DFT results

Formula & Symmetry & Case & Method & Remark & Result & measured \\
\hline
monoclinic CsLiHgSe2 & C2/m, monoclinic & neutral cesium self-interstitial, 30-atom cell & HSE06 hybrid DFT & - & calculated largest energy gap near the Fermi level 2.666 eV; calculated E_LUMO − E_HOMO 0.000 eV & - \\
tetragonal PtNi3 & I4/mmm, tetragonal & neutral missing nickel atom (site 3 of 3), 32-atom cell & r2SCAN meta-GGA & - & mean density of states in a window of roughly ±0.4 eV centred on E_F 1.065 states/eV per atom; spin polarization near the Fermi level -73.55 %; net spin magnetisation per cell 21.7 μ_B; largest local magnetic moment (spin contribution) 0.996 μ_B & - \\
hexagonal Hf3PdNiCuAl3 & P-6, hexagonal & - & PET-OMat-S (machine-learned potential) & - & atomic volume 16.5 Å³/atom & - \\
orthorhombic In2BPAs2 & Imm2, orthorhombic & - & v2-sregTM & - & mean density of states in a window of roughly ±0.2 eV centred on E_F 0.044 states/eV per atom & - \\
Cu2ZnGeTe4 & I-42m & Re substituting for Ge, 1 in 5 & PET-MAD-S 1.6 (machine-learned potential) & - & substitution energy 2.63 eV & - \\
HgSb2 & - & (110) slab, about 10 Å thick, with Bi for the outermost Sb & HSE06 hybrid DFT & - & calculated band gap 0.00 eV & - \\
tetragonal Cs3Ag2Cl3Br2 & I4/mmm, tetragonal & - & PET-OMAD-S (machine-learned potential) & - & atomic volume 35.3 Å³/atom & - \\
orthorhombic Mg2TiSiN4 & Pmn2_1, orthorhombic & neutral missing silicon atom, 32-atom cell, from the pure elements & DFT (PBEsol) & - & defect formation enthalpy ΔH_f 11.97 eV & - \\
(100)-oriented tetragonal Cd2HgS2Te surface & I-4m2, tetragonal & 8.6 Å film & SevenNet-l3i5 (machine-learned potential) & - & specific surface energy 0.19 J/m² & - \\
V4InAlC2 & P-6m2 & (11-20) surface, 7.3 Å film & r2SCAN+D3(BJ)-ATM & - & electron work function 3.87 eV & - \\
rhombohedral La4AsTe3 & R-3m, rhombohedral & - & SG4 & doubtful: it includes the strain energy of another functional's geometry & enthalpy of formation -1.60 eV/atom & - \\
CdHgS2 & R-3m & (10-10) surface, 5.9 Å film & SG4 & - & E_vac − E_CBM 3.96 eV & - \\
monoclinic Y4Co2InGa3 & Cm, monoclinic & - & PET-OMat-S (machine-learned potential) & - & Hill-averaged shear modulus G_H 22.67 GPa; Hill-averaged Young's modulus 61.34 GPa; maximum phonon frequency at Γ (simulation cell) 200.9 1/cm; Poisson's ratio (Hill) 0.353; longitudinal sound speed in the polycrystalline material 4.005 km/s; transverse acoustic velocity v_T in polycrystalline form 1.911 km/s & - \\
monoclinic Cd3Zn5S2Te6 & Cm, monoclinic & - & HSE06 hybrid DFT & - & calculated largest energy gap near the Fermi level 1.241 eV; calculated E_LUMO − E_HOMO 1.241 eV & - \\
rhombohedral Ga2S2Te & R-3m, rhombohedral & 2D slab, 2 layers & DFT-LDA & - & electron work function 5.53 eV & - \\
(110)-oriented tetragonal ScTi2Fe3 surface & P4/mmm, tetragonal & 12.5 Å film & DFT (PBEsol) & - & calculated band gap 0.00 eV & - \\
orthorhombic Ca2Ag & Pnma, orthorhombic & - & HSE06 hybrid DFT & - & mean density of states in a window of roughly ±0.4 eV centred on E_F 0.631 states/eV per atom & - \\
tetragonal ordered Ca3Ga0.5Al0.5 & I4/mmm, tetragonal & - & HSE06 hybrid DFT & doubtful: it includes the strain energy of another functional's geometry & enthalpy of formation -0.15 eV/atom & - \\
LaPdSb2 & P4/nmm & (100) surface, 9.0 Å film & r2SCAN meta-GGA & doubtful: it includes the strain energy of another functional's geometry & specific surface energy 0.83 J/m² & - \\
(010)-oriented monoclinic In3Ga2PAs4 surface & Cm, monoclinic & 6.2 Å film & HSE06 hybrid DFT & - & specific surface energy 0.63 J/m² & - \\
trigonal Sb4TeSe3Br4 & P3m1, trigonal & - & r2SCAN meta-GGA & - & calculated band gap 1.13 eV & - \\
trigonal ordered WSe1.25Te0.75 & P3m1, trigonal & - & MACE-MPA-0+D3(BJ) (machine-learned potential) & - & K_0 56 GPa & - \\
tetragonal MgWRh6 & P4/mmm, tetragonal & neutral carbon interstitial defect, 32-atom cell & r2SCAN meta-GGA & - & maximum host-atom displacement 0.080 Å & - \\
monoclinic MgTi5Ni6 & C2/m, monoclinic & tantalum dopant on a titanium site (site 2 of 3), 1 in 10 & r2SCAN meta-GGA & - & unit-cell parameter a 7.421 Å; unit cell dimension b 12.71 Å; unit-cell parameter c 4.240 Å; average of the 8 shortest interatomic distances from the doping site 2.555 Å; volume change per atom 0.955 % & - \\
LaIrGe2 & - & (001) slab, about 9 Å thick, with Cu for the outermost Ir & DFT (PBEsol) & - & electron work function 3.88 eV & - \\
Sn3Se4 & C2/m & - & r2SCAN+rVV10 & doubtful & atomic volume 26.4 Å³/atom & - \\
trigonal Ta3VCr7Al & P3m1, trigonal & neutral missing chromium atom (site 1 of 3), 36-atom cell & DFT-LDA & - & mean density of states in a window of roughly ±0.4 eV centred on E_F 0.907 states/eV per atom & - \\
Mn2Cr3AlSe8 & R-3m & neutral Al-on-Cr antisite, 28-atom cell & DFT (PBEsol) & - & net spin magnetisation per cell 34.99 μ_B; largest local magnetic moment (spin contribution) 4.114 μ_B & - \\
(001)-oriented tetragonal Sc2NiAl4Si2 surface & I4/mmm, tetragonal & 9.3 Å film & DFT-LDA & - & electron work function 3.50 eV & - \\
Ca3PCl3 perovskite & - & - & vdW-DF2 & - & atomic volume 27.5 Å³/atom & volume = 26.22 Å³/atom (diffraction) \\
Ni3Si & Pm-3m & Au substituting for Si, 25% Au & SCAN+rVV10 & - & mean density of states in a window of roughly ±0.4 eV centred on E_F 0.780 states/eV per atom; spin polarization near the Fermi level -36.51 %; net spin magnetisation per cell 2.646 μ_B; largest local magnetic moment (spin contribution) 0.240 μ_B & - \\
Ag2Au6Al & Immm & - & r2SCAN meta-GGA & - & K_0 140 GPa & - \\